Simulation summary

Experiment gives unstrained P (Cmce) a volume of 19.03 Å³/atom (293 K, diffraction). When black P [Cmce, no. 64] (-0.75% uniaxial deformation along [100]) is calculated with rVV10, the volume is 20.4 Å³ per atom. We ran HSE12s on Ag1 Pd1 Zn1 [I4mm, no. 107] (remark: doubtful: it relaxed to a cell whose proportions differ from the given one's by over 8%) and found that its volume is 15.6 Å³ per atom. We ran hybrid DFT (HSE06) on C1 Hf2 N2 Ta2 [Imm2, no. 44] and found that its volume is 12.7 Å³ per atom. In experiments on Bi2O3 (Pccn), the volume is 17.62 Å³/atom (293 K, diffraction). When ε-Bi2O3 is calculated with MACE-MPA-0 (machine-learned potential) (remark: doubtful: it relaxed to a cell whose proportions differ from the given one's by over 8%), the volume is 20.7 Å³ per atom. When Ge1 Zr1 [Cmcm, no. 63] (+3% equibiaxial strain in (001)) is calculated with OFR2, the volume is 19.1 Å³ per atom. We ran HISS on Gd3 O1 Sc1 [Pm-3m, no. 221] (at 4.5 gigapascals) (remark: not the ground state) and found that its volume is 23.4 Å³ per atom. We ran DFT (PBEsol) on Ir1 La2 Rh1 [Fm-3m, no. 225] and found that its volume is 22.1 Å³ per atom. Measurements on unstrained BaSi2 (P-3m1) find a volume of 25.20 Å³/atom (diffraction). We ran OFR2 on trigonal BaSi2 [P-3m1, no. 164] (+1.2% uniaxial deformation along [0001]) and found that its volume is 25.1 Å³ per atom. When Mg1 Na2 P4 Rb2 Zn3 [Fmm2, no. 42] is calculated with DFT (PBEsol), the volume is 22.7 Å³ per atom. We ran DFT (r2SCAN) on ordered Mg0.75Zn0.25O [C2/m, no. 12] (+1.6% equibiaxial strain in (010)) and found that its volume is 9.6 Å³ per atom. When Rh5 Zn1 [P4/mmm, no. 123] (+1.6% equibiaxial strain in (001)) is calculated with hybrid DFT (HSE06), the volume is 13.7 Å³ per atom. When Cs2 Hg3 S8 Sn2 [P-1, no. 2] is calculated with MACE-MPA-0 (machine-learned potential), the volume is 33.6 Å³ per atom. As measured, Ba3SnO (Pm-3m) has a volume of 32.34 Å³/atom (diffraction). When antiperovskite Ba3SnO [Pm-3m, no. 221] is calculated with DFT (PBEsol), the volume is 31.3 Å³ per atom. When B4 Rh2 Ta1 [Immm, no. 71] (+1.5% uniaxial deformation along [001]) is calculated with DFT (PBEsol), the volume is 9.4 Å³ per atom. We ran DFT (r2SCAN) on Al2 Au3 [I4/mmm, no. 139] and found that its volume is 16.5 Å³ per atom. When Ba1 O8 Pd1 V2 [P-3, no. 147] (+1% equibiaxial strain in (11-20)) is calculated with DFT (PBEsol), the volume is 14.2 Å³ per atom. We ran DFT (PBEsol) on Au1 I2 In1 [C2/m, no. 12] (+0.5% uniaxial deformation along [100]) and found that its volume is 37.7 Å³ per atom. We ran r2SCAN+D3(BJ) on CuIrSnS4 [Imma] and found that its volume is 18.5 Å³ per atom. In experiments on S2 Ta1 (Fmm2), the volume is 35.06 Å³/atom (diffraction). When S2 Ta1 [R-3m, no. 166] is calculated with vdW-DF-cx, the volume is 19.0 Å³ per atom. We ran GAM on MoW3Se12 [R-3] and found that its volume is 23.7 Å³ per atom. When As4 B1 Ga2 In1 [Cm, no. 8] is calculated with PET-OMat-S (machine-learned potential), the volume is 22.4 Å³ per atom. We ran MACE-MPA-0 (machine-learned potential) on As2 Ga3 N1 [P3m1, no. 156] (+1.2% equibiaxial strain in (10-10)) and found that its volume is 19.8 Å³ per atom. We ran PET-OMat-S (machine-learned potential) on Be2 Pb5 S4 Se3 [R3m, no. 160] (remark: doubtful: it relaxed to a cell whose proportions differ from the given one's by over 8%) and found that its volume is 26.8 Å³ per atom. We ran WC on Ru6GeSi2 [P-62m] and found that its volume is 13.7 Å³ per atom. We ran MACE-MPA-0 (machine-learned potential) on Se4 Sn1 Y2 [C2/m, no. 12] and found that its volume is 30.1 Å³ per atom. When Be1 N2 O1 Zn3 [P4/mmm, no. 123] is calculated with DFT (PBEsol), the volume is 10.1 Å³ per atom. We ran r2SCAN+rVV10 on In4 O8 Sn1 [C2/m, no. 12] (-2.4% uniaxial deformation along [001]) and found that its volume is 13.8 Å³ per atom. We ran PET-OMat-S (machine-learned potential) on Al3 As1 P2 [C222, no. 21] (at 1.5 gigapascals) and found that its volume is 21.3 Å³ per atom. We ran r2SCAN+D3(BJ) on Mo1 N6 Nb5 [P-62m, no. 189] and found that its volume is 10.4 Å³ per atom. We ran LAK on Al2 O5 S1 Si2 [Cm, no. 8] and found that its volume is 11.8 Å³ per atom. We ran DFT (r2SCAN) on Ag2 Mg1 Sr1 Zn2 [P-3m1, no. 164] and found that its volume is 21.7 Å³ per atom. Experimentally, Sn2S3 (Pnma) has a volume of 23.28 Å³/atom (diffraction). We ran DFT (PBEsol) on ottemannite (Sn2S3) [Pnma] and found that its volume is 22.9 Å³ per atom.